DFT results

| Compound | Space group | System | Functional | Remark | Result | expt. |
|---|---|---|---|---|---|---|
| sodium bismuth zirconium oxide (NaBiZr$_2$O$_6$) | P4mm | - | GGA-PBEsol | doubtful | hole conductivity effective mass (directional harmonic mean) 1.820 m0 | - |
| Ag$_2$CaGeO$_4$ | I-42m | - | LDA | doubtful | hole conductivity effective mass (directional harmonic mean) 2.955 m0 | - |
| Ag2ZnGeS4 | I-42m | - | GGA-PBE | - | hole conductivity effective mass (directional harmonic mean) 0.274 m0 | - |
| KLaSn2O6 | P4/mmm | - | GGA-PBE | doubtful | hole conductivity effective mass (directional harmonic mean) 2.161 m0 | - |
| brookite TiO2 | Pbca | +1% biaxial strain in the (001) plane, other dimensions held | GFN1-xTB (tight binding) | - | hole conductivity effective mass (directional harmonic mean) 2.708 m0; energy difference ΔE with respect to the unstrained lattice 1.984 meV/atom; half-trace of the in-plane stress tensor (compression negative) 3.231 GPa | unstrained TiO2 (anatase, I41/amd): hole mass = 0.8 m_e (298 K) |
| cubic CsPbBr3 | Pm-3m | +3% uniaxial strain along [110], other dimensions held | LDA | - | hole conductivity effective mass (directional harmonic mean) 0.149 m0 | unstrained CsPbBr3 (Pnma): hole mass = 0.24 m_e (single crystal, angle-resolved photoelectron spectroscopy) |
| Sn$_3$GeSi$_2$N$_8$ | Pm | - | r²SCAN | doubtful | hole conductivity effective mass (directional harmonic mean) 1.632 m0 | - |
| tungsten molybdenum selenide (WMoSe$_4$) | P-6m2 | - | r2SCAN+D3(BJ) | - | hole conductivity effective mass (directional harmonic mean) 0.868 m0 | - |
| 4H-MnBaO$_3$ | - | (11-20) biaxial strain, ε$_∥$ = +3%, ε$_⊥$ = 0 | GGA-PBEsol | not the ground state | hole conductivity effective mass (directional harmonic mean) 2.063 m0; maximum site-projected spin moment 2.437 Bohr magnetons; half-trace of the in-plane stress tensor (compression negative) 8.663 GPa | MnBaO3 (P63cm): ordered moment = 1.31 μB (for Mn, at 1.7 K, by neutron diffraction, on a powder) |
| 21R-SiC | - | - | GGA-PBE | - | hole conductivity effective mass (directional harmonic mean) 0.617 m0 | SiC (4H, P63mc): hole mass = 1 m_e (300 K) |
| NiPS$_3$ | C2/m | - | LDA | doubtful: the gap is so narrow that the bands may be inverted | hole conductivity effective mass (directional harmonic mean) 0.687 m0 | - |
| cesium indium selenide (CsInSe$_3$) | P2$_1$/c | - | GGA-PBEsol | - | hole conductivity effective mass (directional harmonic mean) 1.236 m0 | - |
| thallium calcium bromide (TlCaBr$_3$) | Pm-3m | in the CsCaBr$_3$ lattice | r²SCAN | doubtful | hole conductivity effective mass (directional harmonic mean) 1.603 m0 | - |
| SrKCO$_3$F | P-6m2 | +2% isotropic strain within the (0001) plane | GLLB-SC | doubtful | hole conductivity effective mass (directional harmonic mean) 3.261 m0 | - |
| Ba2ZrPbO6 | Fm-3m | -1% biaxial strain in the (001) plane | GGA-PBEsol | doubtful | hole conductivity effective mass (directional harmonic mean) 1.254 m0 | - |
| Cs2MnSnTe4 | Fddd | +3.6% uniaxial strain along [010] | r²SCAN | - | hole conductivity effective mass (directional harmonic mean) 0.439 m0; maximum site-projected spin moment 4.358 Bohr magnetons | - |